Relaxed structures from a DFT study of interstitial Pd in CaF2 (Fm-3m)

They can include metastable forms and reference structures, such as a clean host or a free molecule. Learned potentials proposed many of the starting structures, and made any amorphous part.

A periodic cell (Ca39F78Pd), relaxed in r2SCAN:
118
Lattice="-8.1575 5.4383 8.1575 -8.1575 -8.1575 5.4383 8.1575 5.4383 8.1575" pbc="T T T"
F -1.354 -1.369 1.357
Ca -2.701 -0.021 2.703
F -4.014 1.295 4.015
F -4.077 -4.079 4.078
F -4.075 -1.386 4.077
F -1.355 -1.364 4.079
F -1.33 1.355 4.077
F 1.367 1.36 4.08
Ca -5.438 -5.43 5.442
Ca -2.719 -2.726 5.437
Ca -5.438 -0.079 5.441
Ca 0.01 -0.002 5.436
Pd -5.441 2.72 5.439
Ca -2.64 2.719 5.439
Ca 2.72 2.719 5.438
F -6.797 -6.794 6.803
F -6.795 -4.085 6.797
F -4.081 -4.082 6.801
F -6.802 -1.388 6.804
F -4.075 -1.387 6.803
F -1.362 -1.354 6.79
F -1.33 1.356 6.802
F 1.366 1.361 6.797
F -1.331 4.083 6.802
F 1.366 4.077 6.795
F 4.072 4.077 6.798
F -6.861 1.293 6.864
F -4.013 1.295 6.864
F -6.865 4.143 6.862
F -4.013 4.145 6.86
Ca 2.719 5.431 8.15
Ca -8.147 -5.436 8.156
Ca -5.438 -2.727 8.164
Ca -8.175 -0.018 8.179
Ca -2.701 -0.018 8.178
Ca -5.438 2.721 8.237
Ca 0.009 2.716 8.158
F -9.487 -4.076 9.511
F -6.792 -4.08 9.519
F -4.084 -4.079 9.519
F -9.522 -1.366 9.53
F -6.796 -1.363 9.52
F -4.082 -1.362 9.52
F -1.355 -1.364 9.526
F -9.521 1.359 9.521
F -6.803 1.355 9.546
F -4.075 1.355 9.542
F -1.356 1.359 9.522
F 1.363 1.364 9.514
F -6.8 4.083 9.544
F -4.075 4.084 9.546
F -1.363 4.069 9.511
F 1.361 4.075 9.515
F 4.079 4.076 9.513
Ca -8.148 -2.718 10.88
Ca -2.729 -2.717 10.88
Ca -10.876 0.008 10.879
Ca -5.439 -0.004 10.885
Ca 0.001 0.007 10.878
Ca -8.158 2.718 10.885
Ca -2.718 2.716 10.884
Ca 2.72 2.711 10.872
Ca -5.438 5.444 10.884
Ca -0.018 5.418 10.859
F -9.512 -1.354 12.235
F -6.797 -1.36 12.233
F -4.081 -1.361 12.231
F -1.363 -1.354 12.236
F -12.233 -1.333 12.241
F -9.518 1.361 12.239
F -6.798 1.36 12.236
F -4.078 1.358 12.238
F -1.359 1.359 12.236
F 1.359 1.36 12.237
F -6.796 4.08 12.242
F -4.078 4.079 12.241
F -1.364 4.073 12.237
F 1.358 4.053 12.23
F 1.292 6.734 12.174
F -4.085 6.798 12.237
F -1.39 6.792 12.232
Ca -10.858 -2.698 13.613
Ca -0.018 -2.698 13.614
Ca -8.158 0.002 13.589
Ca -2.719 0.001 13.589
Ca -5.437 2.723 13.588
Ca 0 2.712 13.594
Ca -2.728 5.436 13.593
Ca -0.082 8.158 13.595
F -6.8 -1.365 14.926
F -4.076 -1.365 14.928
F -9.521 1.359 14.95
F -6.801 1.365 14.93
F -4.073 1.365 14.927
F -1.352 4.084 14.946
F -12.238 -1.357 14.957
F -1.363 -1.35 14.961
F -9.512 -1.349 14.963
F -1.356 1.359 14.952
F -6.796 4.082 14.951
F -4.079 4.082 14.953
F -4.083 6.798 14.951
F -1.389 6.795 14.962
F -1.39 9.523 14.959
Ca -5.438 0 16.236
Ca -10.887 0.003 16.314
Ca -8.175 2.738 16.294
Ca -2.7 2.737 16.294
Ca -5.437 5.447 16.308
Ca -2.728 8.155 16.317
F -6.863 1.425 17.607
F -4.014 1.426 17.61
F -9.548 1.365 17.671
F -6.8 4.108 17.669
F -4.074 4.108 17.667
F -4.08 6.804 17.674
Ca -5.438 2.799 19.03
F -6.801 4.104 20.395

A periodic cell (Ca39F78Pd, charge +1, atomic moments summing to 1 μB), relaxed in r2SCAN:
118
Lattice="-8.1575 5.4383 8.1575 -8.1575 -8.1575 5.4383 8.1575 5.4383 8.1575" pbc="T T T"
F -1.357 -1.367 1.363
Ca -2.7 -0.025 2.703
F -4.078 -4.1 4.08
F -4.07 -1.394 4.089
F -1.361 -1.369 4.086
F -4.017 1.326 4.055
F -1.308 1.337 4.057
F 1.381 1.357 4.073
Ca -5.439 -5.428 5.444
Ca -2.705 -2.745 5.444
Ca 0.024 -0.018 5.434
Pd -5.439 2.72 5.439
Ca -2.554 2.684 5.4
Ca 2.719 2.718 5.438
Ca -5.406 -0.167 5.48
F -4.161 3.996 6.71
F -6.791 -6.799 6.789
F -6.788 -4.081 6.794
F -4.078 -4.091 6.804
F -6.797 -1.385 6.821
F -4.058 -1.41 6.826
F -1.358 -1.358 6.794
F -4.058 1.296 6.826
F -1.338 1.347 6.795
F 1.358 1.365 6.792
F -6.864 4.111 6.823
F -1.39 4.077 6.802
F 1.34 4.077 6.801
F 4.058 4.078 6.806
F -6.829 1.33 6.866
Ca -8.133 -5.437 8.139
Ca -5.44 -2.742 8.184
Ca -8.182 -0.023 8.184
Ca -2.701 -0.02 8.181
Ca 0.006 2.716 8.166
Ca 2.716 5.424 8.159
Ca -5.476 2.685 8.321
F -9.489 -4.082 9.503
F -6.798 -4.085 9.527
F -4.079 -4.083 9.525
F -9.527 -1.369 9.529
F -6.801 -1.365 9.535
F -4.091 -1.356 9.526
F -1.362 -1.361 9.524
F -9.525 1.357 9.524
F -4.083 1.35 9.537
F -1.367 1.367 9.512
F 1.36 1.373 9.512
F -6.809 4.078 9.539
F -4.076 4.08 9.483
F -1.361 4.084 9.514
F 1.354 4.082 9.526
F 4.072 4.081 9.527
F -6.822 1.337 9.566
Ca -8.155 -2.715 10.881
Ca -2.744 -2.702 10.883
Ca -10.874 0.002 10.875
Ca -5.441 -0.014 10.908
Ca -0.015 0.027 10.873
Ca -8.174 2.716 10.9
Ca -2.712 2.719 10.88
Ca 2.72 2.71 10.872
Ca -0.012 5.426 10.868
Ca -5.436 5.451 10.876
F -12.238 -1.391 12.236
F -9.522 -1.365 12.24
F -4.086 -1.363 12.246
F -1.359 -1.35 12.231
F -9.521 1.346 12.243
F -6.802 1.356 12.246
F -4.075 1.362 12.229
F -1.358 1.373 12.232
F 1.359 1.381 12.236
F -6.791 4.081 12.228
F -4.071 4.086 12.211
F -1.355 4.084 12.233
F 1.36 4.109 12.238
F -4.06 6.798 12.231
F -1.329 6.8 12.233
F -6.805 -1.368 12.262
F 1.44 6.882 12.325
Ca -10.866 -2.706 13.605
Ca -0.02 -2.694 13.614
Ca -8.166 -0.001 13.594
Ca -2.704 0.002 13.575
Ca -5.436 2.734 13.566
Ca -0.003 2.716 13.599
Ca -2.722 5.433 13.592
Ca -0.168 8.193 13.636
F -12.231 -1.364 14.946
F -4.069 -1.36 14.935
F -6.795 1.371 14.935
F -4.055 1.383 14.907
F -6.789 4.077 14.946
F -4.075 4.084 14.94
F -1.35 4.087 14.946
F -4.08 6.801 14.944
F -9.517 -1.365 14.96
F -6.802 -1.36 14.989
F -1.362 -1.353 14.956
F -9.511 1.351 14.96
F -1.352 1.361 14.95
F -1.389 6.801 14.971
F -1.412 9.54 14.98
Ca -5.402 0.035 16.151
Ca -10.883 0.003 16.307
Ca -8.177 2.74 16.293
Ca -2.695 2.742 16.291
Ca -5.437 5.461 16.289
Ca -2.745 8.155 16.335
F -6.821 1.425 17.648
F -4.048 1.388 17.607
F -6.82 4.13 17.648
F -9.543 1.373 17.678
F -4.082 4.105 17.654
F -4.088 6.8 17.678
Ca -5.472 2.886 18.994
F -6.808 4.112 20.384

A periodic cell (Ca39F78Pd, charge +3, atomic moments summing to 3 μB), relaxed in r2SCAN:
118
Lattice="-8.1575 5.4383 8.1575 -8.1575 -8.1575 5.4383 8.1575 5.4383 8.1575" pbc="T T T"
F -1.349 -1.368 1.352
Ca -2.678 -0.058 2.68
F -4.078 -4.08 4.079
F -4.063 -1.351 4.065
F -1.36 -1.364 4.079
F -1.38 1.339 4.055
F 1.347 1.372 4.075
F -4.182 1.457 4.188
Ca -2.701 -2.737 5.436
Ca -5.439 -0.274 5.446
Ca 0.025 -0.021 5.421
Pd -5.439 2.718 5.438
Ca -2.442 2.719 5.44
Ca 2.72 2.719 5.439
Ca -5.439 -5.398 5.469
F -6.694 1.467 6.702
F -4.181 1.468 6.703
F -6.695 3.98 6.688
F -4.18 3.98 6.688
F -6.8 -6.774 6.794
F -6.794 -4.042 6.804
F -4.085 -4.042 6.806
F -6.819 -1.334 6.833
F -4.056 -1.334 6.832
F -1.367 -1.348 6.79
F -1.378 1.333 6.82
F 1.348 1.356 6.788
F -1.381 4.099 6.828
F 1.347 4.066 6.802
F 4.095 4.067 6.804
Ca -8.134 -5.42 8.138
Ca 2.72 5.387 8.147
Ca -5.439 -2.731 8.21
Ca -8.198 -0.042 8.218
Ca -2.678 -0.041 8.218
Ca 0.025 2.701 8.18
Ca -5.438 2.723 8.432
F -9.538 -4.052 9.498
F -6.813 -4.075 9.531
F -4.065 -4.073 9.529
F -9.526 -1.371 9.529
F -6.8 -1.353 9.542
F -4.079 -1.352 9.541
F -1.351 -1.37 9.527
F -6.815 1.343 9.512
F -4.062 1.343 9.509
F 1.366 1.323 9.511
F -9.517 1.359 9.523
F -1.359 1.359 9.524
F -6.818 4.111 9.49
F -4.059 4.112 9.493
F -1.369 4.069 9.507
F 1.358 4.056 9.526
F 4.082 4.057 9.524
Ca 2.72 2.679 10.847
Ca -0.041 5.38 10.836
Ca -8.134 -2.699 10.897
Ca -2.743 -2.698 10.896
Ca -10.858 0.019 10.882
Ca -5.439 -0.031 10.92
Ca -0.019 0.019 10.881
Ca -8.177 2.716 10.897
Ca -2.699 2.715 10.897
Ca -5.438 5.489 10.889
F -9.517 -1.353 12.237
F -1.359 -1.354 12.239
F -9.518 1.361 12.239
F -6.798 1.36 12.237
F -4.079 1.358 12.239
F -1.36 1.359 12.237
F 1.359 1.36 12.238
F -6.794 4.084 12.201
F -4.083 4.084 12.2
F -1.36 4.073 12.237
F 1.344 4.087 12.219
F -4.064 6.809 12.232
F -1.338 6.777 12.209
F -12.221 -1.371 12.254
F -6.795 -1.366 12.274
F -4.083 -1.367 12.273
F 1.46 6.896 12.346
Ca -10.836 -2.661 13.639
Ca -0.04 -2.661 13.638
Ca -8.178 0.004 13.577
Ca -2.699 0.002 13.578
Ca -5.438 2.75 13.556
Ca -0.02 2.7 13.593
Ca -2.742 5.417 13.578
Ca -0.276 8.157 13.596
F -12.235 -1.337 14.948
F -9.518 1.36 14.95
F -6.799 4.072 14.932
F -4.076 4.072 14.934
F -1.347 4.089 14.947
F -4.062 6.793 14.942
F -6.818 -1.393 14.98
F -4.057 -1.393 14.985
F -1.367 -1.351 14.968
F -9.508 -1.35 14.968
F -6.815 1.378 14.965
F -4.061 1.376 14.964
F -1.361 1.359 14.952
F -1.339 6.771 14.978
F -1.337 9.538 14.982
Ca -5.439 -0.003 16.04
Ca -10.901 0.019 16.294
Ca -8.199 2.761 16.258
Ca -2.677 2.761 16.257
Ca -5.437 5.45 16.264
Ca -2.742 8.139 16.336
F -6.819 4.053 17.644
F -4.057 4.051 17.642
F -9.499 1.387 17.656
F -4.083 6.763 17.67
F -4.183 1.25 17.77
F -6.696 1.25 17.769
Ca -5.438 2.991 19.029
F -6.813 4.069 20.41

A periodic cell (Ca20F40Pd, charge -2), relaxed in r2SCAN with forces of up to 0.13 eV/Å left:
61
Lattice="-2.7192 5.4383 8.1575 8.1575 5.4383 2.7192 -8.1575 5.4383 -2.7192" pbc="T T T"
Ca -8.087 5.426 -2.692
F -6.765 6.829 -1.346
F -4.078 6.88 -1.307
Ca -5.48 5.488 -0.009
Ca -2.621 8.115 0.048
Ca -2.61 2.736 0.199
F -4.143 4.1 1.124
F 1.3 3.986 1.429
F -1.25 4.161 1.367
F -4.056 6.722 1.407
F -1.364 6.746 1.412
F -6.785 6.775 1.398
F 1.288 6.835 1.373
F -1.308 9.491 1.42
F 1.33 9.51 1.427
F -3.983 9.399 1.49
F 3.971 7.126 1.566
F 4.241 4.15 1.669
Ca 2.667 5.393 2.61
Ca -5.377 8.155 2.715
Ca -0.073 2.694 2.809
Ca -2.823 5.255 2.779
Ca -0.041 8.124 2.768
Ca -2.639 10.82 2.768
F 4.201 6.495 3.933
F 1.352 6.699 4.006
F -6.743 9.567 4.032
F 1.402 4.045 4.071
F -1.378 6.749 4.098
F 6.916 6.726 4.124
F 1.333 9.444 4.121
F -1.343 9.455 4.13
F -9.431 9.568 4.129
F -4.093 11.949 4.062
F -1.296 4.118 4.219
F -4.066 6.752 4.161
F -4.065 9.407 4.163
F -1.249 12.098 4.184
Ca 2.921 7.932 5.095
Ca -2.775 13.527 5.299
Ca 0.022 5.449 5.478
Ca -2.721 8.104 5.461
F 5.279 8.297 5.538
Ca -5.473 10.882 5.462
Ca 0.124 10.841 5.64
F -1.414 9.432 6.735
F -6.895 9.657 6.696
F -1.355 6.807 6.834
F 1.298 6.782 6.785
F -4.056 12.162 6.811
F -1.415 12.318 6.756
F 1.381 12.471 6.78
F -4.065 6.831 6.936
F -4.115 9.487 6.856
F -3.878 14.871 6.945
Pd 2.793 9.064 7.312
F 0.218 10.699 8.046
Ca -2.625 10.87 8.136
Ca 0.086 8.295 8.202
Ca -0.057 13.631 8.164
Ca 2.506 11.282 8.382

A periodic cell (Ca20F40Pd, charge -2), relaxed in r2SCAN with forces of up to 0.18 eV/Å left:
61
Lattice="-2.7192 5.4383 8.1575 8.1575 5.4383 2.7192 -8.1575 5.4383 -2.7192" pbc="T T T"
F -6.523 6.682 -1.366
F -4.068 3.956 -1.313
Ca -5.369 5.302 0.006
Ca -0.042 5.379 0.001
Ca -2.725 8.091 -0.041
Ca -0.01 0.088 0.107
Ca -2.585 2.664 0.12
F -0.323 2.337 0.404
F 1.511 4.188 1.233
F -6.633 6.682 1.248
F -4.041 6.7 1.341
F -1.359 6.864 1.341
F -4.243 9.292 1.268
F -1.459 9.531 1.324
F -4.084 3.966 1.389
F 1.325 6.814 1.374
F 1.332 9.47 1.412
F -1.369 4.281 1.464
Ca 0.388 2.781 2.603
Ca 2.732 5.478 2.645
F -8.207 8.057 2.637
Ca -0.044 8.17 2.742
Ca -3.025 10.47 2.736
Ca -2.776 5.434 2.756
Ca -5.679 8.054 2.75
F 1.434 4.221 4.021
F 4.057 6.65 4.01
F -4.32 11.972 4.01
F -4.152 6.697 4.065
F 1.328 6.802 4.07
F -1.397 6.857 4.06
F -1.482 9.437 4.106
F 1.321 9.49 4.101
F -1.566 4.345 4.236
F -4.245 9.257 4.171
F -6.797 9.536 4.173
F -9.572 9.578 4.276
Ca -0.105 11.035 5.287
Ca 2.701 8.067 5.448
Ca -0.019 5.321 5.463
Ca -2.775 8.053 5.533
Ca -5.481 10.808 5.498
Ca -2.589 13.655 5.524
Pd 6.333 7.185 5.777
F -4.202 6.645 6.742
F -1.362 6.724 6.739
F 1.319 9.444 6.746
F -1.38 9.504 6.72
F 1.278 6.744 6.797
F 4.005 9.376 6.837
F -4.128 9.505 6.812
F -6.738 12.178 6.792
F -4.072 12.207 6.759
F -1.457 12.13 6.886
F 1.353 12.063 6.871
Ca -0.039 8.128 8.058
Ca 2.69 10.75 8.142
Ca -0.024 13.532 8.084
F 1.369 9.444 9.491
F 1.35 12.207 9.496
F 4.085 9.473 9.558

A periodic cell (Ca20F40Pd, charge -2), relaxed in r2SCAN with forces of up to 0.12 eV/Å left:
61
Lattice="-2.7192 5.4383 8.1575 8.1575 5.4383 2.7192 -8.1575 5.4383 -2.7192" pbc="T T T"
F -6.767 6.508 -1.449
F -4.067 4.207 -1.333
Ca -2.473 2.787 0
Ca -5.403 5.474 -0.026
Ca -2.724 8.223 -0.038
F 0.042 2.802 0.054
Ca 0.152 5.25 0.083
F -6.777 6.671 1.33
F -1.342 6.787 1.327
F -4.055 6.912 1.347
F -4.101 4.198 1.366
F 1.395 6.88 1.364
F -1.398 9.453 1.383
F 1.332 9.464 1.358
F -1.428 4.173 1.489
F -7.158 9.164 1.623
F -4.356 9.768 1.649
Pd 2.317 3.746 1.961
F 4.99 4.981 2.254
Ca -0.045 2.613 2.594
Ca -2.759 5.498 2.733
Ca -0.013 8.146 2.69
Ca -5.496 8.163 2.729
Ca 3.011 5.953 2.797
Ca -2.743 10.854 2.758
F -1.367 6.832 4.03
F -1.352 9.508 4.028
F -1.514 4.092 4.072
F 6.75 6.647 4.133
F -4.124 6.813 4.072
F 1.372 6.81 4.115
F -9.49 9.464 4.061
F 1.368 9.47 4.082
F -4.096 12.248 4.104
F -1.357 12.202 4.094
F 4.258 7.101 4.238
F -6.767 9.541 4.151
F -4.064 9.505 4.158
Ca -0.026 5.361 5.354
Ca -5.439 10.924 5.445
Ca 0.032 10.873 5.41
Ca -2.682 13.541 5.433
Ca -2.762 8.158 5.493
Ca 2.723 8.225 5.489
F -1.454 6.583 6.585
F -1.295 9.526 6.585
F 1.344 6.745 6.703
F -4.115 6.763 6.692
F -4.107 9.646 6.74
F -6.756 12.342 6.697
F 4.012 9.559 6.802
F -4.053 12.245 6.819
F -1.338 12.189 6.814
F 1.343 12.211 6.785
F 1.346 9.465 6.864
Ca -0.233 7.944 7.902
Ca -0.014 13.653 8.128
Ca 2.658 10.877 8.224
F 4.198 9.421 9.405
F 1.453 12.58 9.434
Ca 5.331 10.863 10.825

A periodic cell (Ca20F40Pd, charge +1, atomic moments summing to 1 μB), relaxed in r2SCAN with forces of up to 0.20 eV/Å left:
61
Lattice="-2.7192 5.4383 8.1575 8.1575 5.4383 2.7192 -8.1575 5.4383 -2.7192" pbc="T T T"
F -6.788 6.809 -1.368
Ca -2.696 2.737 -0.03
Ca -5.385 5.477 -0.049
Ca -2.69 8.178 -0.034
F -4.008 4.113 1.305
F -1.327 4.095 1.32
F -6.759 6.843 1.326
F -4.04 6.823 1.312
F -1.329 6.819 1.32
F 1.409 6.806 1.285
F -4.034 9.543 1.327
F 1.401 9.544 1.297
F 1.363 4.112 1.368
F -1.33 9.522 1.359
Ca 0.076 8.155 2.54
Ca 0 2.726 2.676
Ca -2.693 5.45 2.667
Ca 2.77 5.453 2.682
Ca -5.379 8.192 2.666
Ca -2.678 10.885 2.695
F -1.359 4.055 4.032
F 1.39 4.068 4.038
F -4.059 6.807 4.039
F -1.333 6.766 4.042
F 1.427 6.782 3.987
F -9.498 9.51 4.041
F -4.024 9.541 4.05
F -6.748 9.571 4.04
F 1.475 9.569 4.002
F -4.084 12.252 4.035
F 4.138 6.808 4.052
F 6.818 6.803 4.053
F -1.234 9.469 4.133
F -1.35 12.236 4.052
Ca 0.007 5.286 5.372
Ca -2.863 8.149 5.444
Pd 0.007 8.185 5.41
Ca 2.887 8.214 5.36
Ca -5.417 10.911 5.401
Ca 0.054 11.066 5.427
Ca -2.725 13.605 5.414
F 1.293 6.908 6.673
F -6.769 12.268 6.73
F -4.09 6.799 6.785
F -1.402 6.774 6.809
F -4.09 9.543 6.763
F 4.106 9.544 6.769
F -6.768 9.555 6.755
F -1.377 9.565 6.83
F 1.381 9.593 6.762
F -4.065 12.249 6.761
F -1.335 12.281 6.767
F 1.413 12.31 6.774
Ca -2.72 5.438 8.14
Ca -2.718 10.905 8.129
Ca 2.743 10.894 8.142
Ca 0.054 13.628 8.132
Ca -0.02 8.204 8.286
F 1.387 9.539 9.494
F 4.1 9.528 9.496
F 1.386 12.261 9.486

A periodic cell (Ca39F78Pd, charge +1, atomic moments summing to 1 μB), relaxed in r2SCAN:
118
Lattice="-8.1575 5.4383 8.1575 -8.1575 -8.1575 5.4383 8.1575 5.4383 8.1575" pbc="T T T"
F -1.366 -1.387 1.358
Ca -2.727 0.008 2.72
F -4.105 -4.077 4.092
F -4.074 -1.36 4.073
F -1.358 -1.336 4.087
F -4.082 1.36 4.064
F -1.366 1.354 4.077
F 1.365 1.368 4.083
Ca -5.425 0 5.412
Ca -2.733 2.7 5.436
Ca 2.726 2.716 5.441
Ca -5.464 -5.442 5.456
Ca -2.741 -2.693 5.461
Ca 0.001 0.032 5.452
F -6.777 -1.382 6.749
F -6.806 -6.803 6.798
F -6.808 -4.086 6.802
F -4.081 -4.083 6.799
F -1.35 -1.351 6.796
F -4.079 -1.348 6.799
F -6.785 1.36 6.761
F -4.08 1.356 6.788
F -1.353 1.37 6.801
F 1.365 1.384 6.807
F -6.806 4.071 6.798
F -4.075 4.082 6.788
F -1.369 4.057 6.802
F 1.365 4.112 6.802
F 4.077 4.084 6.806
Ca -8.12 -0.032 7.99
Ca -8.16 -5.467 8.146
Ca -5.419 -2.74 8.137
Ca -2.695 0.008 8.14
Ca -5.415 2.742 8.133
Ca 0.001 2.719 8.173
Ca -2.743 5.42 8.183
Ca 2.73 5.432 8.173
F -9.539 -4.121 9.494
F -6.802 -4.099 9.51
F -4.086 -4.073 9.527
F -9.543 -1.418 9.499
F -6.769 -1.386 9.454
F -4.053 -1.358 9.504
F -1.358 -1.35 9.521
F -6.733 1.388 9.479
F -4.026 1.382 9.493
F -1.34 1.366 9.52
F 1.379 1.365 9.516
F -6.788 4.104 9.513
F -4.083 4.079 9.528
F -1.354 4.089 9.517
F 1.361 4.089 9.516
F 4.079 4.079 9.513
F -9.432 1.281 9.599
Ca -8.193 -2.882 10.848
Ca -5.273 0.036 10.837
Ca -2.712 -2.724 10.874
Ca -11.042 -0.034 10.918
Pd -8.158 0.004 10.877
Ca 0.001 0.002 10.877
Ca -2.697 2.738 10.879
Ca 2.709 2.729 10.881
Ca -8.123 2.889 10.908
Ca -0.003 5.436 10.89
Ca -5.425 5.46 10.88
F -4.112 -1.361 12.233
F -1.379 -1.361 12.236
F -6.885 -1.274 12.155
F -4.058 1.373 12.235
F -1.362 1.353 12.233
F 1.356 1.356 12.234
F -4.071 4.087 12.241
F -1.354 4.082 12.239
F 1.359 4.079 12.221
F 1.359 6.801 12.215
F -12.289 -1.379 12.261
F -9.583 -1.388 12.271
F -9.547 1.389 12.302
F -6.773 1.426 12.254
F -6.776 4.125 12.261
F -4.077 6.802 12.25
F -1.362 6.799 12.258
Ca -0.002 -2.714 13.58
Ca -2.717 -0.002 13.601
Ca -5.416 2.745 13.617
Ca -0.001 2.696 13.575
Ca -2.721 5.437 13.596
Ca -0.002 8.165 13.583
Ca -8.197 0.036 13.762
F -6.801 -1.356 14.924
F -1.366 -1.379 14.946
F -4.088 1.355 14.946
F -1.354 4.061 14.936
F -12.237 -1.351 14.965
F -9.532 -1.355 14.991
F -4.087 -1.36 14.952
F -1.364 1.345 14.953
F -9.54 1.384 15.005
F -6.803 1.382 14.976
F -6.798 4.095 14.96
F -4.071 4.089 14.967
F -4.075 6.801 14.961
F -1.361 6.799 14.989
F -1.363 9.511 14.958
Ca -10.892 0.005 16.342
Ca -5.438 0.006 16.317
Ca -8.16 2.746 16.338
Ca -2.741 2.697 16.295
Ca -5.442 5.443 16.311
Ca -2.733 8.17 16.301
F -9.521 1.365 17.689
F -6.806 1.36 17.673
F -4.087 1.356 17.674
F -6.798 4.088 17.68
F -4.101 4.068 17.676
F -4.049 6.804 17.68
Ca -5.463 2.704 19.033
F -6.818 4.076 20.392

A periodic cell (Ca20F40Pd, charge +1, atomic moments summing to 1 μB), relaxed in r2SCAN:
61
Lattice="-2.7192 5.4383 8.1575 8.1575 5.4383 2.7192 -8.1575 5.4383 -2.7192" pbc="T T T"
F -6.777 6.782 -1.403
F -4.077 6.805 -1.354
F -4.074 4.087 -1.34
Ca -2.718 2.718 0
Ca -5.415 5.441 -0.003
Ca -0.018 5.425 0.011
Ca -2.716 8.155 -0.001
Ca -0.014 10.872 0.002
F 1.376 4.087 1.336
F -6.769 6.785 1.298
F -4.042 9.532 1.338
F -4.072 4.085 1.365
F -1.359 4.078 1.39
F -4.052 6.797 1.365
F -1.359 6.789 1.367
F 1.349 6.789 1.383
F -1.356 9.511 1.354
F 1.343 9.535 1.404
Ca 0.038 2.691 2.562
Ca -2.718 5.435 2.713
Ca 2.739 5.455 2.71
Ca -0.013 8.149 2.71
Pd -8.155 8.157 2.719
Ca -5.284 8.193 2.694
Ca -2.72 10.867 2.699
F -1.378 12.164 4.049
F 1.427 4.114 4.051
F -4.102 6.792 4.081
F -1.368 6.756 4.078
F 1.368 6.824 4.081
F 4.084 6.801 4.072
F 6.8 6.787 4.058
F -9.54 9.529 4.139
F -4.061 9.527 4.09
F -1.374 9.462 4.062
F 1.368 9.504 4.074
F -6.772 9.589 4.109
F -4.092 12.224 4.069
F -1.276 3.989 4.155
Ca -2.73 8.147 5.449
Ca 2.74 8.169 5.429
Ca -0.029 10.721 5.407
Ca 0.037 5.593 5.47
Ca -5.432 10.888 5.463
Ca -2.87 13.558 5.466
F 1.279 12.326 6.723
F -4.079 6.79 6.791
F -1.362 6.811 6.802
F 1.381 6.851 6.815
F -4.079 9.51 6.806
F -1.362 9.492 6.799
F 4.109 9.523 6.799
F 1.373 9.557 6.798
F -4.11 12.221 6.82
F -1.42 12.2 6.827
Ca 0.021 8.163 8.165
Ca 2.721 10.878 8.16
Ca -0.036 13.626 8.318
F 1.362 9.528 9.512
F 4.056 9.52 9.512
F 1.365 12.235 9.486

A periodic cell (Ca20F40Pd, charge +4), relaxed in HSE06 with forces of up to 0.32 eV/Å left:
61
Lattice="-2.7192 5.4383 8.1575 8.1575 5.4383 2.7192 -8.1575 5.4383 -2.7192" pbc="T T T"
F -6.657 6.745 -1.51
Ca -5.33 5.414 -0.07
Ca -2.703 2.723 -0.003
Ca -2.703 8.161 -0.001
Ca -0.039 5.361 0.117
F -6.717 6.555 1.222
F -4.045 4.06 1.307
F -3.99 6.752 1.305
F 1.323 6.804 1.284
F -4.188 9.518 1.288
F 1.429 4.079 1.429
F -1.373 6.738 1.365
F -1.429 9.47 1.37
F -1.317 4.004 1.522
F -6.942 9.018 1.496
F 1.252 9.576 1.504
Ca 0.166 2.543 2.373
Ca 2.791 5.521 2.597
Ca -5.105 8.047 2.628
Ca -2.821 10.788 2.625
Ca -2.743 5.438 2.653
Ca -0.086 8.074 2.694
Pd -8.136 8.154 2.712
Ca 8.082 5.47 2.783
F -7.162 9.34 3.863
F 1.327 6.53 4.045
F 4.093 6.779 3.994
F 1.408 9.2 4.05
F -1.445 9.544 4.044
F -4.145 6.774 4.108
F -1.471 6.768 4.09
F -4.238 9.525 4.07
F -3.886 12.235 4.083
F 6.764 6.737 4.189
F -9.568 9.759 4.207
F -0.967 12.415 4.287
F -1.139 3.932 4.501
Ca 0.154 10.471 5.278
Ca 2.836 8.086 5.397
Ca -2.802 8.235 5.475
Ca -5.303 10.972 5.527
Ca -3.02 13.713 5.526
Ca -0.12 5.85 5.591
F 1.174 12.384 6.372
F -6.731 9.584 6.681
F -1.181 12.74 6.655
F -4.08 6.823 6.845
F 1.478 6.775 6.826
F -1.376 7.115 6.821
F 4.179 9.547 6.764
F 1.504 9.551 6.781
F -1.295 9.788 6.824
F -6.694 12.29 6.781
F -4.06 9.542 6.877
F -3.936 12.243 6.865
Ca 0.118 8.246 8.177
Ca 2.775 10.884 8.217
Ca -0.132 13.777 8.499
F 1.35 12.317 9.35
F 1.406 9.582 9.505
F 4.021 9.57 9.567

A periodic cell (Ca20F40Pd, charge +3, net moment 3 μB), relaxed in HSE06:
61
Lattice="-2.7192 5.4383 8.1575 8.1575 5.4383 2.7192 -8.1575 5.4383 -2.7192" pbc="T T T"
F -6.751 6.784 -1.338
Ca -2.703 2.722 -0.003
Ca -5.385 5.427 -0.03
Ca -0.02 5.428 0.024
Ca -2.703 8.16 -0.003
F -4.056 4.087 1.325
F -4.09 6.788 1.348
F 1.345 6.784 1.332
F -4.09 9.532 1.348
F 1.345 9.536 1.332
F -1.352 4.093 1.385
F 1.407 4.098 1.381
F -1.375 6.795 1.351
F -1.375 9.525 1.351
F -6.893 6.91 1.476
Ca 0.033 2.722 2.459
Ca -2.729 5.454 2.68
Ca 2.772 5.454 2.69
Ca 8.137 5.454 2.743
Pd -8.141 8.16 2.716
Ca -5.164 8.16 2.733
Ca -0.04 8.16 2.67
Ca -2.729 10.866 2.68
F 1.381 6.801 4.03
F 4.101 6.795 4.044
F -9.389 9.409 3.956
F -6.901 9.409 3.964
F 1.381 9.518 4.03
F -4.038 12.222 4.045
F -4.087 6.784 4.107
F -1.389 6.802 4.071
F 6.806 6.788 4.104
F -4.087 9.536 4.107
F -1.389 9.518 4.071
F -1.224 3.971 4.187
F 1.265 3.97 4.195
F -1.224 12.349 4.188
Ca 0.016 5.731 5.435
Ca 2.781 8.16 5.379
Ca 0.017 10.589 5.435
Ca -2.96 13.598 5.419
Ca -2.749 8.16 5.491
Ca -5.396 10.892 5.472
F -1.232 12.35 6.676
F 1.256 12.349 6.683
F -4.068 6.795 6.827
F -1.348 6.802 6.841
F 1.422 6.802 6.8
F -6.773 9.531 6.767
F -4.068 9.525 6.827
F -1.348 9.518 6.841
F 1.422 9.518 6.8
F 4.12 9.536 6.764
F -6.75 12.233 6.801
F -4.035 12.227 6.803
Ca 0.072 8.16 8.2
Ca 2.762 10.866 8.191
Ca 0 13.598 8.412
F 1.408 9.525 9.52
F 4.123 9.531 9.523
F 1.385 12.227 9.486
